[DFT-HSE06] rhombohedral SnSb2Te4 [R-3m, No. 166] (remark: without spin-orbit coupling): calculated bandgap energy = 0.3 eV
[r2SCAN+U] rhombohedral NiAlO2 [R-3m, No. 166], spin-paired calculation: calculated bandgap energy = 0.0 eV
[DFT-HSE06] orthorhombic indium antimonide [Pbam, No. 55]: calculated bandgap energy = 0.5 eV; vs measured: InSb (F-43m): band gap = 0.16 eV
[DFT-HSE06] Si3C2S2 [P42/nmc]: calculated bandgap energy = 1.1 eV
[DFT-HSE06] monoclinic BaB2C8 [Cm, No. 8]: calculated bandgap energy = 0.6 eV
[DFT-r2SCAN] tetragonal Hg2In4Sn3 [I4/mmm, No. 139]: calculated bandgap energy = 0.0 eV
[r2SCAN+rVV10] TlGaO2 [Ima2]: calculated bandgap energy = 2.6 eV
[DFT-HSE06] cristobalite-type boron phosphate: calculated bandgap energy = 9.5 eV
[DFT-HSE06] BeSnN2 [I-42d]: calculated bandgap energy = 2.5 eV
[DD-r2SCANH with spin-orbit coupling] Zn2GeSe4 [I-42m]: calculated bandgap energy = 2.7 eV
[HSE06+D3] GaSeCl [P3m1]: calculated bandgap energy = 3.4 eV
[DFT-HSE06] KMgH3 [Cmcm]: calculated bandgap energy = 4.0 eV
[r2SCAN+rVV10] rhombohedral InRhS3 [R3c, No. 161]: calculated bandgap energy = 0.4 eV
[DFT-HSE06] Zn3(PO4)2 [C2]: calculated bandgap energy = 5.0 eV
[DFT-HSE06] tetragonal germanium dioxide [I41/amd, No. 141]: calculated bandgap energy = 4.6 eV; vs measured: GeO2 (rutile, P42/mnm): band gap = 4.68 eV
[DFT-r2SCAN] Mg2MnTi3O8 [R-3m]: calculated bandgap energy = 0.0 eV
[DFT-HSE06] Cs2InGaTe4 [C2/c]: calculated bandgap energy = 2.2 eV
[DFT-r2SCAN] tetragonal Rb10O [P4/mmm, No. 123]: calculated bandgap energy = 0.0 eV
[r2SCAN+U] Ba4SrZnW2O12 [R-3]: calculated bandgap energy = 3.5 eV
[r2SCANh] cubic Th3Sb4 [I-43d, No. 220]: calculated bandgap energy = 0.5 eV
[DFT-HSE06] B3 magnesium selenide: calculated bandgap energy = 3.6 eV; vs measured: band gap = 4.0 eV (zincblende)
[DFT-HSE06] orthorhombic BeGa2O4 [Pnma, No. 62]: calculated bandgap energy = 5.4 eV
[r2SCAN+U] orthorhombic CaSmFeO4 [Aem2, No. 39] (remark: 4f levels left out): calculated bandgap energy = 2.5 eV
[DFT-HSE06] pyrochlore lanthanum stannate: calculated bandgap energy = 4.5 eV; vs measured: band gap = 4.5 eV (pyrochlore)
[DFT-r2SCAN] hexagonal PaCoGe [P63mc, No. 186]: calculated bandgap energy = 0.2 eV
[DFT-HSE06] monoclinic Zn2Ge2As3P [C2, No. 5]: calculated bandgap energy = 1.3 eV
[DFT-r2SCAN] cubic Nb6InBi [Pm-3, No. 200]: calculated bandgap energy = 0.0 eV
[DFT-HSE06] orthorhombic HgGa2SiP4 [Pmn21, No. 31]: calculated bandgap energy = 2.1 eV
[DFT-HSE06] orthorhombic Ba9Cd4Sb8Te [Pbam, No. 55]: calculated bandgap energy = 0.5 eV
[DFT-HSE06] orthorhombic PdPtSe2 [Pmmm, No. 47]: calculated bandgap energy = 0.1 eV
[DFT-HSE06] Sb8O8BrCl3F4 [P1]: calculated bandgap energy = 3.9 eV
[DFT-r2SCAN] monoclinic Fe3CoSi4 [P21, No. 4]: calculated bandgap energy = 0.0 eV